First-principles data

At the MACE-MPA-0 (machine-learned potential) level, NaGaI4 [I-4] shows a heat of formation of -0.94 eV per atom.
At the r²SCAN level, TaZrCGe [P-6m2] (on the lattice of HfZrCGe) shows a D(E) averaged from about 0.2 eV below to about 0.2 eV above E<sub>F</sub> of 0.555 states/eV per atom.
According to LDA, black phosphorus [#64] (uniaxially strained by -0.75% along [100]) has an atomic volume of 17.7 Å^3/atom. In experiments on unstrained P (Cmce), the volume is 19.03 Å³/atom (293 K, diffraction).
At the HSE level, Ba2Mg3Al [R-3m] shows a heat of formation of -0.11 eV per atom.
At the r²SCAN level, C<sub>4</sub>CrNb<sub>3</sub> [#221] shows an atomic volume of 10.9 Å^3/atom.
According to GGA-PBEsol, Cs2Na2Mg4Sb3As [I4mm] (remark: doubtful) has a static ε<sub>r</sub> of 16.6.
At the r²SCAN+D3(BJ) level, 3R-tungsten disulfide [#160] (uniaxially strained by +1.2% along [1-100]) shows an E(ε) − E(0) of 1.864 meV atom⁻¹ and a uniaxial stress σ (positive in tension) of 2.802 GPa.
At the BEEF-vdW level, Zr2Sn3S4Se6 [P3m1] shows a CBM effective mass of 0.54 m₀.
At the r²SCAN level, strontium yttrium oxide [#227] shows a calculated density of 4.679 g/cm^3, a mean NN distance of 2.307 angstrom, a cell parameter a of 9.779 angstrom and a mean Y-site bond distance (CN = 6) of 2.291 angstrom. Experimentally, SrY2O4 (Pnma) has a density of 5.28 g/cm³ (ceramic, 298 K, bulk density of sintered sample, 98.8% dense).
At the r²SCAN+D3(BJ) level, YSbO4 [I41/a] shows a CBM effective mass of 0.43 m₀.
At the GGA-PBEsol level, AsMg<sub>2</sub>Ni<sub>4</sub>P<sub>3</sub> [#38] (sheared by +3.6% between the [100] and [001] axes) (remark: without LO-TO splitting) shows a highest-frequency Γ mode without LO–TO splitting of 492 1/cm.
According to r²SCAN+SOC, Ag<sub>5</sub>Hf [#189] has a heat of formation of 0.05 eV per atom.
At the r²SCAN level, tetragonal strontium carbide (-3% equibiaxial strain in (001)) shows an atomic volume of 18.1 Å^3/atom. Measurements on unstrained SrC2 (I4/mmm) find a volume of 19.09 Å³/atom (diffraction).
At the HSE level, Ba<sub>2</sub>Nb<sub>2</sub>O<sub>7</sub> [#12] (uniaxially strained by -3% along [010]) shows a computed lowest direct band-gap energy E<sub>dir</sub> of 5.820 eV.
According to GGA-PBEsol, BrCl<sub>3</sub>CsOV [#1] has an atomic volume of 28.1 Å^3/atom.
At the optB86b-vdW level, NbCoNiAl [F-43m] (at 6 GPa) shows a computed band gap E<sub>g</sub> of 0.00 eV.
At the HSE level, Po<sub>2</sub>SSeZn<sub>4</sub> [#82] (uniaxially strained by +3% along [110]) shows a cell parameter a of 6.050 angstrom, a c-axis length of 11.62 angstrom, a calculated density of 6.176 g/cm^3, a mean NN distance of 2.487 angstrom, a smallest first-neighbour distance of zinc of 2.385 angstrom and a maximum first-shell bond length around zinc of 2.771 angstrom.
According to r²SCAN, ScPt2In [P4/mmm] has an atomic volume of 17.6 Å^3/atom.
According to rVV10, Cd<sub>3</sub>S<sub>4</sub>Sb<sub>2</sub>Te<sub>2</sub> [#166] has a hole effective mass (harmonic mean over directions) of 0.592 m₀, a polycrystalline shear modulus in the Voigt-Reuss-Hill approximation of 21.91 GPa, an E<sub>Hill</sub> of 56.75 GPa, a C11 of 90.40 GPa and a C12 of 35.37 GPa.
According to HISS, CaMnF6 [R-3] has a computed band gap E<sub>g</sub> of 6.85 eV.
At the GGA-PBEsol level, Al6P2As3Sb [P3m1] shows a K<sub>0</sub> of 72 GPa.
At the r²SCAN+D3(BJ)-ATM+SOC level, AlMgPt<sub>6</sub> [#225] shows an atomic volume of 14.8 Å^3/atom.
According to AM05, CuPd<sub>2</sub>Sn<sub>4</sub> [#166] has a D(E) averaged from about 0.2 eV below to about 0.2 eV above E<sub>F</sub> of 0.373 states/eV per atom.
According to GGA-PBEsol, Cr<sub>5</sub>Ta<sub>3</sub> [#123] has a frequency of the lowest Γ-point optical mode (negative values denote imaginary frequencies) of 59.24 1/cm.